DFT results

Crystal, Symmetry, System, lab value, Method, Remark, Result
Pd2Cu3, C2/m, -, -, r²SCAN+rVV10, -, mean density of states in a window of roughly ±0.2 eV centred on E_F 0.304 states/eV per atom
W2S3Se, Pm, -, -, vdW-DF-cx, -, calculated band gap 1.08 eV
scandium rhodium germanide ScRhGe, "P-62m, No. 189", -, -, PBEsol+DMFT, -, largest persistent d-electron local moment in the paramagnet 0.025 μ_B; maximum short-time (τ = 0) d-shell moment 1.204 μ_B; quasiparticle mass renormalization 1.055
intermetallic Ti3In2Al, "P4/mmm, No. 123", -, -, r²SCAN+SOC, -, V/N 18.0 A^3/atom
A15 V3Au, "Pm-3n, No. 223", -0.8% biaxial strain in the (110) plane, -, r2SCAN, without LO-TO splitting, highest-frequency Γ mode without LO–TO splitting 250 cm-1
copper aluminum hafnium oxide CuAlHf2O6, "R3, No. 146", at 8 GPa, -, PBEsol, without LO-TO splitting, highest-frequency Γ mode without LO–TO splitting 738 cm-1
intermetallic Ag5Sn, "C2, No. 5", -2% biaxial strain in the (100) plane, -, PBEsol, doubtful, elastic strain energy 5.543 meV atom⁻¹
NaLiSe, R-3m, -, -, SCAN0, -, calculated E_g^dir 4.729 eV
CsNa2RhCl6, R-3, at 6 GPa, -, MN12-SX, -, calculated E_g^dir 4.372 eV
potassium mercury lead oxide K2HgPbO4, "P2/m, No. 10", -, -, SevenNet-l3i5 (machine-learned potential), -, ΔH_f -1.01 eV atom⁻¹
barium lanthanum ruthenium oxide Ba2LaRuO6, "P-1, No. 2", at 16 GPa, "Ba2LaRuO6 (P-1) at ambient pressure: ordered moment 1.96 μB (powder, for Ru, neutron diffraction)", r²SCAN+D3(BJ)-ATM, not the ground state, largest single-site spin moment (m_max) 1.749 μ_B
intermetallic MgAgAl4, "C2/m, No. 12", "+2.4% biaxial strain in the (001) plane, other dimensions held", -, PBEsol, -, softest optical mode frequency at q = 0 (negative if unstable) 69.19 cm-1